Calculated properties

At the HSE06+D3(BJ) level, O8 Se3 Te1 (space group Ama2) (uniaxial [010] strain of -1%) shows a computed VBM–CBM gap of 4.65 eV.
At the r2SCAN meta-GGA level, MgPt3Ag2 (space group P-3m1) shows a computed VBM–CBM gap of 0.00 eV.
According to HSEsol, Co1 Ru1 Y2 Zn1 (space group Imm2) has a computed VBM–CBM gap of 0.00 eV.
At the HSE06 hybrid DFT level, Co1 Ge1 Pt1 (space group F$\bar{4}$3m) (in the unit cell of RhPtGe) shows a computed VBM–CBM gap of 0.00 eV.
According to rSCAN, As2 Ga3 N1 (space group P3m1) (biaxially strained by +2.4% in the (10$\bar{1}$0) plane, cell otherwise fixed) has a computed VBM–CBM gap of 0.00 eV.
According to GW (G₀W₀@r2SCAN), HfS2 (space group R-3m) (at 1 GPa) has a computed VBM–CBM gap of 2.01 eV. Experiment gives HfS2 (CdI2-type layered hexagonal, P-3m1) at ambient pressure a band gap of 2.01 eV (single crystal, 300 K, optical absorption).
At the HISS level, Al2 Co2 Si1 (space group P$\bar{3}$m1) (uniaxial [0001] strain of +2%) shows a computed VBM–CBM gap of 0.00 eV.
At the r2SCAN meta-GGA level, InGaZnO4 (space group R3m) (-0.5% biaxial strain in the (10-10) plane) shows a computed VBM–CBM gap of 1.73 eV. Experimentally, unstrained InGaZnO4 (R-3m) has a band gap of 3.27 eV (powder, optical gap).
At the HSE06 hybrid DFT level, Nb7 Ta2 (space group C2/m) ((100) plane strained biaxially by +2%) shows a computed VBM–CBM gap of 0.00 eV.
According to r2SCAN+rVV10+SOC, Bi2 Ge1 Te4 (space group R3m) has a computed VBM–CBM gap of 0.00 eV. As measured, Bi2 Ge1 Te4 (trigonal, R-3m) has a band gap of 0.19 eV.
According to PBEsol0, ordered Ge$_{0.125}$Si$_{0.875}$ (space group P$\bar{4}$m2) ((001) plane strained biaxially by +3%) has a computed VBM–CBM gap of 1.22 eV.
According to WC, Au1 H5 Rb2 (space group I4mm) ((001) plane strained biaxially by +2.4%) has a computed VBM–CBM gap of 1.92 eV.